* tetragonal CsLuGaF₇ in P4mm: DFT (r2SCAN) volume 17.9 Å³ per atom
* orthorhombic Nb₁₀O₂₃I₄ in Cmm2: r²SCAN+rVV10, at 0 K, by one route spontaneous polarisation 44.6 μC/cm²
* GaSbO3 in Pc: DFT (r2SCAN) volume 14.4 Å³ per atom
* monoclinic Be₂VO₃F₃ in C2: DFT-LDA volume 12.3 Å³ per atom
* trigonal AgCdScI₆ in P312: r²SCAN+rVV10 electron effective mass 1.47 electron masses
* LiIO4 in I-4, no spin: DFT (r2SCAN) volume 19.1 Å³ per atom; vs experimental value: LiIO4 (P21/c): volume 14.40 Å³/atom (diffraction)
* trigonal Zn₃Mo₄S₈Cl₆ in P312: an independent-particle absorption spectrum (r²SCAN+rVV10, shifted to HSE06's gap) birefringence at 589 nm 0.981, refractive index at 589 nm 3.14, computed height of the onset of absorption above the band gap 0.00 eV
* tetragonal CsAl₂OF₅ in I4̄m2: hybrid DFT (HSE06) computed least direct gap 6.87 eV, density 4.16 g/cm³, energy above competing phases 62 meV/atom
* monoclinic RbSbS₂ in C2/c, gap: own, wavelength: 589, thickness: 500: DFT (r2SCAN) computed height of the onset of absorption above the band gap 0.22 eV, computed Kane energy of the transition across the least direct gap 0.00 eV, spread of the onset of absorption between polarisations 0.48 eV, absorption coefficient at 589 nm 0.29 per μm, limiting solar efficiency of a film 500 nm thick 16.4 %, refractive index at 589 nm 2.68
* rhombohedral Li₃TlTiSe₄ in R3m, temperature: 600, doping: 21: scattering in proportion to the density of states in r²SCAN with spin-orbit coupling Seebeck coefficient with 10²¹ electrons per cm³ at 600 K, with scattering in proportion to the density of states -143 μV/K, Seebeck coefficient with 10²¹ holes per cm³ at 600 K, with scattering in proportion to the density of states 218 μV/K
* hexagonal CaMn₂As₂ in P6₃/mmc: hybrid DFT (HSE06) computed least direct gap 1.86 eV
* orthorhombic Nb₂O₃BrCl₃ in Pna2₁: DFT (r2SCAN) computed band gap 2.39 eV
* trigonal LiSn₆Te₂ in P3̄m1: DFT (PBEsol) density 6.52 g/cm³, states at Fermi level 0.49 per eV per atom
* monoclinic Li₂TiS₃ in C2/m: hybrid DFT (HSE06) computed band gap 1.60 eV
* MoSeS in P-3m1, temperature: 300, bands: hse06, carriers: holes, doping: 19: derived from HSE06+D3 and from r²SCAN's bands fitted to HSE06's (with spin-orbit coupling) computed band gap with spin-orbit coupling 1.00 eV; vs experimental value: MoSeS (P3m1): optical gap 1.68 eV (film, 1 layer, photoluminescence)
* epsilon-niobium nitride: DFT (r2SCAN) formation energy -1.33 eV per atom; vs experimental value: NbN (hexagonal): formation enthalpy -55.9 kcal/mol (298 K)
* Ho3ScO6 in R-3: DFT (r2SCAN) formation energy -3.93 eV per atom
* LaThBeSi3 in Imm2: DFT (r2SCAN) phonon-limited resistivity at 300 K 19.0 μΩ cm
* Na4ZrTe4 in Pnma: r²SCAN+rVV10 volume 32.6 Å³ per atom
* orthorhombic ThB₂As₂Se₂ in Cccm, temperature: 300, grain: 50: Boltzmann equation in PET-MAD, on a structure that the potential relaxed and DFT didn't share of the lattice thermal conductivity that is tunnelling between modes at 300 K by the Boltzmann equation in a learned potential 2 %, share of the heat-carrying phonons' scattering that is by four-phonon collisions at 300 K by the Boltzmann equation in a learned potential 3 %, free path beyond which half of the heat is carried at 300 K by the Boltzmann equation in a learned potential 49.8 nm, mean lattice thermal conductivity in grains of 50 nm at 300 K by the Boltzmann equation in a learned potential 2.31 W/(m K)
* cubic Cs₂RbFeF₆ in Fm3̄m: r²SCAN+U formation energy -2.95 eV per atom
* monoclinic Li₂ZnF₄ in C2/m: r²SCAN+rVV10 magnetic moment 0.00 μB per atom
* orthorhombic Nb₃N₄ in Amm2: DFT (PBEsol) formation energy -1.16 eV per atom
* hexagonal LiY₃SiSe₇ in P6₃: DFT (r2SCAN) electronic permittivity by r2SCAN 7.61